Simulation summary

| compound | space group | case | theory | remark | result | observed |
|---|---|---|---|---|---|---|
| La2TiMnO6 | P4/mmm | - | PBE | - | density of states N(E) averaged over approximately E_F ± 0.2 eV 0.322 states/eV per atom; DOS spin polarization near E_F -36.74 %; largest local spin magnetic moment μ_spin 2.981 μB | - |
| Ba2LaTaO6 | C2/m | - | PBEsol | - | minimum first-shell coordination distance d_min of O 2.004 angstrom; longest O–neighbour distance in the first coordination sphere 2.005 angstrom | - |
| Ni6TlIn3 | P6_3/mmc | - | PBE | - | a 5.282 angstrom; cell length c 13.03 angstrom | - |
| YCd3 | Fm-3m | - | PBEsol | - | volume 21.9 A^3/atom | volume = 25.45 Å³/atom (diffraction) |
| FeReO4 | C2/m | - | PBE+U | - | volume 11.0 A^3/atom | - |
| Fe2ZrSi2 | I4/mmm | -1.2% biaxial strain in the (001) plane | PBE | - | volume 13.6 A^3/atom | - |
| cubic PbZrO3 | - | input space group Pmmm, No. 47 | revTPSS | - | volume 14.5 A^3/atom | PbZrO3 (Pbam): volume = 14.27 Å³/atom (100 K, diffraction) |
| W4GaTe8 | F-43m | - | LDA | doubtful: it includes the strain energy of another functional's geometry | ΔH_f -0.06 eV per atom | - |
| Fe3Co2Ni2 | Cm | +4.5% biaxial strain in the (010) plane | PBEsol | - | longest Ni–neighbour distance in the first coordination sphere 2.895 angstrom; lattice strain perpendicular to the (010) planes -3.466 % | - |
| YSc2GaN4 | C2/m | - | LDA | - | ΔH_f -1.90 eV per atom | - |
| ReWS3Te | P3m1 | - | WC | - | density of states N(E) averaged over approximately E_F ± 0.2 eV 0.444 states/eV per atom | - |
| β-Si3N4 | - | +3% uniaxial deformation along [11-20] | MACE-MPA-0+D3(BJ) (machine-learned potential) | - | E(ε) − E(0) 9.712 meV/atom; axial stress under uniaxial loading (tensile positive) 10.11 GPa | - |
| GeSi7 | P-43m | -2.25% biaxial strain in the (001) plane | Tersoff (force field) | without LO-TO splitting | highest Γ-point phonon frequency 546 1/cm | - |
| Hf3TiS8 | P-4m2 | on the lattice of Hf3ZrS8 | vdW-DF-C09 | - | calculated direct band gap 0.347 eV | - |
| cubic CsPbBr3 | Pm-3m | +3% shear strain between [110] and [001] | PBEsol+D3(BJ) | - | calculated band gap E_g 1.52 eV | - |
| InAl3As4 | P-4m2 | - | PBE | - | calculated band gap E_g 1.03 eV | - |